Task: estimate the DFT-PBE result for MgSn2O3 (space group P3m1) (remark: doubtful: the gap is so narrow that the bands may be inverted).
Answer: electron band mass 0.47 m₀

Q: What does SCAN give for GeTi2C2Sn (space group P3m1)?
A: The density of electronic states g(E) within roughly 0.2 eV on either side of the Fermi level is 0.385 states/eV per atom.

Task: estimate the WC result for LaCu2 (space group P6/mmm).
Answer: atomic volume 19.8 A^3/atom
As measured, it has a volume of 20.81 Å³/atom (diffraction).

Q: What does AM05 give for BaHfO2S (space group P4/mmm)?
A: The electron band mass is 0.39 m₀.